First-principles data

Calculations on InLiS [R-3m] with r²SCAN yield a calculated band gap of 0.00 eV.
Calculations on Ag7Ga [Fmmm, no. 69] with r²SCAN yield a formation energy from the elements of 0.00 eV atom⁻¹.
Calculations on FeIn5Yb [P4/mmm, no. 123] with SCAN+rVV10 (remark: not the ground state; 4f moments left out) yield a net spin moment of 0.28 μ_B/atom.
With SCC-DFTB+LJ (tight binding), we obtain for C28H16S2 [P21/c, no. 14] (3 GPa) a calculated minimum direct band gap of 2.155 eV.
With PET-OMat-S (machine-learned potential), we obtain for AlCo5 [P-62m, no. 189] a C44 of 65.57 GPa, a ν_VRH of 0.315, a longitudinal sound speed in the polycrystalline material of 5.816 km s⁻¹, a transverse wave speed cT in a polycrystalline solid of 3.021 km s⁻¹ and a Debye temperature from elastic wave velocities of 450.3 K.
Calculations on Ga4La2LuSc [P4/mmm, no. 123] with PET-OMAD-S (machine-learned potential) yield an atomic volume of 22.2 Å³/atom.
With TPSS, we obtain for Cd5Hg3S8 [P3m1, no. 156] (38% unlike-species pairs, P3m1 ordering) (remark: doubtful: it includes the strain energy of another functional's geometry) an energy measured from that of the P3m1 ordering with an unlike-pair fraction of 25% of 0.393 meV per atom.
Calculations on O8Pt3 [R-3, no. 148] (+2% equibiaxial strain in (0001)) with TM yield a density of electronic states g(E) within roughly 0.4 eV on either side of the Fermi level of 0.666 states/eV per atom, an E_strain of 6.416 meV per atom and an average in-plane normal stress (+ tensile, − compressive) of 5.001 GPa.
Measurements on unstrained HfO2 (monoclinic, P21/c) find a smallest direct gap of 5.61 eV (powder, 300 K, diffuse reflectance). Calculations on cotunnite HfO2 [Pnma] (+2% uniaxial strain along [010]) with HSE yield a calculated minimum direct band gap of 5.172 eV and a median optical transition energy of 10.52 eV.
Calculations on Co3Mn [P-6m2, no. 187] with BEEF-vdW (remark: doubtful) yield a formation energy from the elements of 0.06 eV atom⁻¹.
With TM, we obtain for Ge3Pb [I-42d, no. 122] a calculated band gap of 0.00 eV.
Calculations on Fe3NbTa2 [P4/mmm, no. 123] with GGA-PBEsol yield an atomic volume of 13.9 Å³/atom.
Calculations on Sc4C2SbAs [P-6m2] (+0.5% biaxial strain in the (11-20) plane) with r²SCAN yield a density of electronic states g(E) within roughly 0.2 eV on either side of the Fermi level of 0.271 states/eV per atom, an E_strain of 0.316 meV per atom and an average in-plane normal stress (+ tensile, − compressive) of 0.783 GPa.
Calculations on NbRh [Pmma, no. 51] with N12 yield a formation energy from the elements of -0.41 eV atom⁻¹.
With SevenNet-l3i5 (machine-learned potential), we obtain for KSbF6 [R-3] (on the lattice of KUF6) a lowest optical phonon frequency at Γ (imaginary shown as negative) of 34.52 cm⁻¹.
With HSE, we obtain for O4ScY [Cm, no. 8] (+0.5% equibiaxial strain in (001)) an atomic volume of 11.7 Å³/atom.
With r²SCAN, we obtain for Ca2RhZnO6 [C2/m] a max. atomic spin moment ms of 1.483 Bohr magnetons and a median optical transition energy of 1.179 eV.
With r²SCAN, we obtain for HfTaW2O8 [C2/m] (on the lattice of HfTaTi2O8) (remark: doubtful: the cells may be in different spin or electronic states, so their differences needn't come from the stated change) a density of electronic states g(E) within roughly 0.4 eV on either side of the Fermi level of 0.661 states/eV per atom.
With r²SCAN, we obtain for C3TiV3 [R3m, no. 160] an atomic volume of 10.2 Å³/atom.
With HSE, we obtain for Ni3PdPtZr [Cm, no. 8] (33% unlike-species pairs, Cm ordering) a calculated band gap of 0.00 eV.
With r²SCAN, we obtain for PdTa [P4/nmm, no. 129] a formation energy from the elements of -0.37 eV atom⁻¹.
Calculations on Ge3La3Ru2 [C2/m, no. 12] with r²SCAN yield an atomic volume of 23.6 Å³/atom.
When InNbO4 (P2/c) is measured, the volume is 11.96 Å³/atom (diffraction). With HSE, we obtain for wolframite InNbO4 an atomic volume of 12.0 Å³/atom.
With vdW-DF-cx, we obtain for O8Sr2W3 [C2/m, no. 12] (-2.4% equibiaxial strain in (010)) a density of electronic states g(E) within roughly 0.4 eV on either side of the Fermi level of 0.127 states/eV per atom.